Calculated properties

Task: estimate the r²SCAN result for Ir3Ga2Al (P4/mmm, tetragonal) ((001) biaxial strain, ε∥ = +1.5%, ε⊥ = 0) (remark: doubtful: the average over energy may be far from the value at the Fermi level itself, and can even change the other way).
Answer: D(E) averaged from about 0.2 eV below to about 0.2 eV above EF 0.420 states/eV per atom

Task: estimate the GGA-PBEsol result for ZrRhPtAu (Pmmm, orthorhombic) (remark: without LO-TO splitting).
Answer: maximum zone-center phonon frequency (no LO-TO splitting) 194 cm-1

Q: What does MACE-MPA-0 (machine-learned potential) give for AlPOTe3 (P1, triclinic)?
A: The elastic-constant Debye temperature TD is 153.4 K.

Task: estimate the BEEF-vdW result for AgCuSb (F-43m) (-4.5% biaxial strain in the (001) plane) (remark: without LO-TO splitting).
Answer: maximum zone-center phonon frequency (no LO-TO splitting) 176 cm-1

Q: What does PET-OMat-S (machine-learned potential) give for Au2SnSb (R-3m, rhombohedral) (remark: doubtful: it relaxed to a cell whose proportions differ from the given one's by over 8%)?
A: The ΔEf is -0.09 eV/atom.

Task: estimate the DFT-LDA result for inverse Heusler Mn2RuSn (F-43m) (remark: doubtful).
Answer: ΔEf 0.11 eV/atom

Q: What does rVV10 give for HgCN2 (P21/c, monoclinic) (ε_[001] = -1.2%, uniaxial)?
A: The lowest ω_opt(Γ) (< 0 if imaginary) is 30.76 cm-1.

Task: estimate the GGA-PBEsol result for eta-Ti3N2 (R-3m, rhombohedral).
Answer: lowest ω_opt(Γ) (< 0 if imaginary) 126.4 cm-1

Q: What does RPA@r2SCAN give for B4P2NSb (P-4m2, tetragonal)?
A: The ΔEf is 0.02 eV/atom.

Q: What does HSE12s give for BaSrF2 (R-3m, rhombohedral) (under biaxial strain of -1.5% in the (0001) plane)?
A: The lowest ω_opt(Γ) (< 0 if imaginary) is 75.43 cm-1.

Q: What does GGA-PBEsol give for Rb2CdZrO4 (I-4, tetragonal) (in the unit cell of K2CdZrO4)?
A: The lowest ω_opt(Γ) (< 0 if imaginary) is 72.92 cm-1.

Task: estimate the MS-PBEl result for Hf2GaC (R-3m).
Answer: ΔEf -0.79 eV/atom

Task: estimate the r²SCAN result for CoNiIn2 (P4/mmm).
Answer: D(E) averaged from about 0.2 eV below to about 0.2 eV above EF 0.426 states/eV per atom, ⟨vF⟩ 6.214 10⁵ m/s, near-EF spin polarization -21.79 % and maximum atom-resolved spin moment 1.232 Bohr magnetons

Task: estimate the GGA-PBEsol result for Ta3Ir5 (Amm2, orthorhombic).
Answer: ΔEf -0.58 eV/atom

Task: estimate the r2SCAN+D3(BJ)-ATM result for LaAuZnAs2 (P3m1).
Answer: ΔEf -0.82 eV/atom

Task: estimate the GGA-PBEsol result for Sn3Ge2Si3 (P3m1, trigonal) (0.5 GPa).
Answer: calculated band gap 0.00 eV

Q: What does AM05 give for B5Bi2As2Sb (R3m, rhombohedral)?
A: The calculated band gap is 0.36 eV.

Q: What does GGA-PBEsol give for B3P2Sb (P3m1, trigonal) (under biaxial strain of -1% in the (0001) plane) (remark: without LO-TO splitting)?
A: The maximum zone-center phonon frequency (no LO-TO splitting) is 803 cm-1.

Q: What does r²SCAN give for NbCo2Pt (Fm-3m)?
A: The net spin moment is 0.90 μ_B/atom.

Q: What does DFT-LDA give for Ta2NbVS8 (Pmm2, orthorhombic)?
A: The D(E) averaged from about 0.4 eV below to about 0.4 eV above EF is 0.669 states/eV per atom and the maximum atom-resolved spin moment is 0.594 Bohr magnetons.

In experiments on PdSe2 (Pbca), the volume is 21.20 Å³/atom (diffraction).
Task: estimate the r²SCAN result for PdSe2 (Pa-3).
Answer: average volume per atom 20.2 A^3/atom

Task: estimate the GGA-PBEsol result for KGaPH (P3m1).
Answer: lowest ω_opt(Γ) (< 0 if imaginary) 109.1 cm-1, one-third of the trace of the high-frequency dielectric tensor 6.649 and n∞ (orientational average) 2.579

Task: estimate the HSE result for YScO4 (Cm, monoclinic) (6 GPa).
Answer: calculated band gap 5.46 eV

Task: estimate the GGA-PBEsol result for Ag2GeSiS4 (Fmm2, orthorhombic).
Answer: lowest ω_opt(Γ) (< 0 if imaginary) 36.82 cm-1